As measured, LiBiO2 (Ibam) has a volume of 14.51 Å³/atom (diffraction). LiBiO2 (#99) was studied in r2SCAN+rVV10, where its mean atomic volume equals 14.0 A^3/atom. Th3IrO4H5 (#123) was studied in r2SCAN+rVV10 (remark: the magnetic order is undecided), where its total magnetic moment per atom equals 0.00 Bohr magnetons per atom. HfZrSn2O6 (Pc) was studied in r2SCAN+rVV10, where its theoretical density equals 7.23 g/cm^3, its energy relative to the most stable decomposition products equals 41 meV atom⁻¹ and its atomization energy per atom equals 6.51 eV/atom. As measured, Li2Se (Fm-3m) has a volume of 18.05 Å³/atom (diffraction). Li2Se (I4/mmm) was studied in the RPA on the volume (on r2SCAN's orbitals), where its RPA equilibrium volume equals 17.36 A^3/atom. Cu2CoSe3 (#12) was studied in r2SCAN+rVV10, where its theoretical band gap equals 0.00 eV. Fe6SnSb (#187) was studied in DFT (r2SCAN), where its elastic shear modulus equals 51 GPa and its tensile modulus equals 134 GPa. Within PBEsol+DMFT at 600 K, Ba2CuNbO6 (I41/amd) (double counting: following, bands: pbesol, kelvin: 600) is found to have a proportion of states on the magnetic ions at the poorer edge of the DMFT band gap, defined as 0 if the gap is absent or set by a broad band of 0.00 %. Within DFT (r2SCAN), Ag2PdAl (#129) is found to have a theoretical density of 9.12 g/cm^3, an energy relative to the most stable decomposition products of 129 meV atom⁻¹, an atomization energy per atom of 3.69 eV/atom and a density of states at the Fermi level of 0.30 per eV per atom.